Computed values

formula; symmetry; case; theory; result; experiment
tetragonal SnSr2O4; P4_2/ncm; Ir-for-Sn substitution, 1 in 4; HSE06; "computed largest Eg near the Fermi energy 1.622 eV; computed highest occupied to lowest unoccupied eigenvalue gap 1.622 eV; total spin magnetic moment of the cell 1 μB; largest atomic spin magnetic moment 0.575 μB"; undoped SnSr2O4 (Cmce): optical gap 4.6 eV (roughly, at an unstated temperature, by optical absorption)
orthorhombic Al9TaTi2; Fmmm; neutral H interstitial, 36-atom cell; PBEsol; average DOS within approximately ±0.4 eV of the Fermi level 0.319 states/eV per atom; -
tetragonal NaRbS (1 0 0); P4/nmm; 7.0 Å film; sX-LDA; computed min. direct gap 2.131 eV; -
orthorhombic Zn2Cd2SSe3; Amm2; neutral vacancy on the Cd sublattice, 32-atom cell, from the pure elements; PBEsol; ΔEf 3.19 eV; -